Calculated properties

r2SCAN gives a (01-18) slab of ScTi3C3N (space group R3m, no. 160) a surface energy of 1.60 J/m2.
r2SCAN gives La12Sn3TcO24 (space group R-3) a B0 of 118 GPa.
r2SCAN predicts that Mn3GaN (manganese gallium nitride) (space group Cmcm, no. 63) has a site magnetic moment (max.) of 3.21 Bohr magnetons, a saturation magnetic polarisation Js of 0.55 T, an absolute DOS spin polarization at EF of 21 % and an energy change from FM to the most stable non-FM ordering of -87.1 meV per magnetic atom. As measured, Mn3GaN (cubic, Pm-3m) has an ordered moment of 2.34 μB (for Mn, 4.2 K).
the study of a defect (r²SCAN, against HSE06's band edges) gives interstitial Ag in CaLa2Al2TiO9 (space group P3c1) a defect formation energy at mid-gap under the most favorable growth conditions of 5.97 eV and an E_f(Ag_i) at EF = E_VBM + Eg/2 with μ_Ag at its elemental value of 5.97 eV.
r2SCAN predicts that UFeAs (space group Pnma, no. 62) has a V/N of 18.4 A^3/atom.
r2SCAN gives CsSc3Ir2Sn (space group I4/mmm, no. 139) (remark: the magnetic order is undecided) a net magnetization of 0.02 μ_B/atom.
r²SCAN+rVV10 predicts that a (120) slab of Co2GeSe (space group Pmn2_1, no. 31) has a surface energy of 1.19 J/m2.
r2SCAN predicts that Sc6TiNb5O24 (space group P-1) (remark: the magnetic order is undecided) has a site magnetic moment (max.) of 0.68 Bohr magnetons, a saturation magnetic polarisation Js of 0.03 T and an energy change from FM to the most stable non-FM ordering of 0.0 meV per magnetic atom.
HSE06 predicts that TlInO2 (space group R32, no. 155) has a calculated band gap Eg of 2.72 eV.
r2SCAN predicts that RbTa3Mo6Si18N36 (space group Amm2, no. 38) has a modulus of rigidity of 45 GPa and a Young's modulus of 113 GPa.
r2SCAN gives O as a dilute alloying solute in CeSmN2 (space group R-3m, no. 166) a solution energy of O on the N site of -6.55 eV, a ΔH_sol(O on N site) at saturation of 0.04 eV and an O_N defect relaxation volume ΔV_rel of 0.1 Å3.
r²SCAN+D4 gives (H3O)UO2(HSeO3)(SeO4) (space group P2_1/c, no. 14) a crystal density of 4.32 g/cm^3 and a ΔE vs. competing phases of 4 meV atom⁻¹.
r2SCAN predicts that a (0001) slab of Zn2Al (space group P-3m1, no. 164) has a workfunction of 4.20 eV.
r2SCAN predicts that interstitial H in Nd12Pt7In (space group I4/mcm, no. 140) (remark: 4f moments left out) has an E_bind (single H interstitial) of 0.51 eV, a partial atomic volume of a single added H atom of 0.9 Å3 and a change in total cell magnetisation on addition of one hydrogen atom of 0.00 Bohr magnetons.
r2SCAN predicts that a (100) slab of ZrRhSb (space group Pnma, no. 62) has a workfunction of 3.08 eV.
HSE06 gives Mg2TaN3 (space group C2/m, no. 12) a calculated band gap Eg of 2.18 eV.
HSE06 gives ZnGe2O5 (space group Cmcm) a calculated band gap Eg of 3.47 eV.
HSE06 gives Cs7SbTe2 (space group P2_1/m, no. 11) a calculated minimum direct energy gap of 1.17 eV and a calculated band gap including spin-orbit coupling of 0.95 eV.
HSE06 gives a neutral O vacancy in Sc3InO6 (space group Ia-3) (O-rich) a formation energy E_f of 5.24 eV.
HSE06 predicts that ordered Ga0.25Al0.75N (space group Pmn2_1, no. 31) has a calculated minimum direct energy gap of 4.96 eV and a calculated band gap including spin-orbit coupling of 4.96 eV. In experiments on Ga0.25Al0.75N (alloy, P63mc), the band gap is 5.2 eV (film, doped, 295 K, photoluminescence).
HSE06 predicts that SrLa4O7 (space group C2/m, no. 12) has a calculated band gap Eg of 4.19 eV.
r2SCAN predicts that double perovskite Ba2YSbO6 has an average surface energy of the equilibrium crystal shape of 1.28 J/m2, an ECS flatness of 1, a crystal elongation from the Wulff construction of 1, a Wulff shape sphericity Ψ of 0.92 and an E_f of a 5 nm nanoparticle of -2.797 eV/atom.
r2SCAN predicts that a (21-31) slab of La3Ni2RuAl3 (space group P-62m, no. 189) (ISPIN = 1) has a surface energy of 1.12 J/m2.
r2SCAN predicts that KPt4Cu (space group P-6m2, no. 187) has a B0 of 150 GPa.
r2SCAN gives Ti8Mo8C16H (space group P-6m2) (no spin) a calculated band gap Eg of 0.00 eV.
r2SCAN predicts that HfNbBC (space group Cmcm, no. 63) has a net magnetization of 0.00 μ_B/atom.
HSE06 gives inverse perovskite Sr3GeO (space group Pnma, no. 62) a calculated band gap Eg of 0.78 eV.
r2SCAN predicts that Li22Be10O21 (space group C2, no. 5) has a calculated band gap Eg of 6.32 eV.
r2SCAN predicts that CdP2H (space group P2/c, no. 13) has a modulus of rigidity of 15 GPa and a Young's modulus of 40 GPa.
r²SCAN+rVV10 predicts that LuAg6ScSb4S12 (space group R3, no. 146) has a V/N of 25.3 A^3/atom.
r²SCAN+rVV10 predicts that GeSi7C8 (space group P3m1) has a B0 of 225 GPa.
PBEsol gives a (111) slab of HfSi (hafnium monosilicide) (space group Cmcm, no. 63) a workfunction of 4.26 eV.